DFT results

We ran HSEsol on rhombohedral GaMg31AsSe31 (R3m, No. 160) and found that its ρ_calc is 3.36 g/cm³.
We ran r2SCAN+U on KPb2V3O12 (R-3c) and found that its formation energy is -1.92 eV atom⁻¹.
We ran PBEsol ΔSCF, scaled to measurement on rhombohedral GdKO2 (R-3m, No. 166) and found that its est. first 4f-to-5d transition energy of Ce(III) in absorption is 2.49 eV.
When orthorhombic aluminum chromate (Pbcn, No. 60) (temperature: 1000, phases: crystal) is calculated with r2SCAN, the AIMD crystal volume at 1000 K is 11.77 Å³/atom.
When monoclinic In2Y4Se7 (P21/m, No. 11) is calculated with G0W0 from r2SCAN (with r2SCAN's spin-orbit coupling added), the computed minimum direct band gap (G0W0+SOC) is 1.69 eV and the smallest vertical gap minus band gap by single-shot GW including spin-orbit effects is 0.10 eV.
We ran r2SCAN+rVV10 on SrIn2S4 (I422) and found that its ρ_calc is 4.12 g/cm³ and its cohesive energy of the solid is 4.03 eV atom⁻¹.
When monoclinic MoV2TiO10 (P21, No. 4) is calculated with HSE06, the computed lowest direct bandgap is 3.40 eV.
We ran r2SCAN+rVV10 on tetragonal B5AsP4 (I-4m2, No. 119) and found that its shear modulus is 166 GPa and its modulus of elasticity in tension is 373 GPa.
We ran r2SCAN+U on the (01-12) facet of rhombohedral MoCu2O4 (R-3, No. 148) (on: cation) and found that its energy of adsorption of CO at a metal or metalloid ion site is -1.23 eV, its energy of adsorption of H2O at a metal or metalloid ion site is -0.70 eV and its adsorption energy difference (CO minus H2O) at a metal or metalloid cation site is -0.53 eV.
We ran r2SCAN on hexagonal Re3Ta3Ti2N12 (P-62m, No. 189) and found that its volume is 11.3 Å³/atom.
We ran r2SCAN+rVV10 on monoclinic CdBi2O4 (P21/c, No. 14) and found that its weighted surface energy γ̄ (Wulff shape) is 0.70 J/m2, its percentage of total facet area from the dominant form in the equilibrium morphology is 34 %, its Wulff shape flatness is 1.09, its elongation of the equilibrium crystal habit is 1.25, its equilibrium crystal shape (ECS) sphericity Ψ is 0.92 and its energy of formation for a particle 5 nanometres in size is -1.212 eV atom⁻¹.
We ran r2SCAN on the (131) surface of CoNi2B3 (Cmcm) and found that its non-dissociative NH3 adsorption energy with the r2SCAN functional is -1.06 eV.
We ran r2SCAN on rhombohedral cobalt monosulfide (R3m, No. 160) and found that its shear modulus is 81 GPa and its modulus of elasticity in tension is 202 GPa.
We ran G0W0 from r2SCAN, with the vacuum from r2SCAN on the (001) facet of high-temperature barium germanate and found that its G0W0 ionization potential of the most stable surface is 7.37 eV and its EA (G0W0, most stable surface) is 0.91 eV.
We ran rev-vdW-DF2 on rhombohedral BiSiS3 (R-3, No. 148) and found that its interlayer sliding barrier is 1.21 meV/Å^2 and its energy barrier for interlayer sliding at the more resistant gap if two exist is 1.21 meV/Å^2.
We ran a learned potential, on a structure that the potential relaxed and DFT didn't on La4Hf3N8 (C2/m) and found that its MLIP-relaxed volume (no DFT relaxation) is 15.92 Å³/atom, its E_f (MLIP energy and geometry, not DFT-relaxed) is -1.439 eV atom⁻¹ and its ML-potential decomposition energy (negative if stable, structure relaxed by the potential and not by DFT) is 229 meV per atom.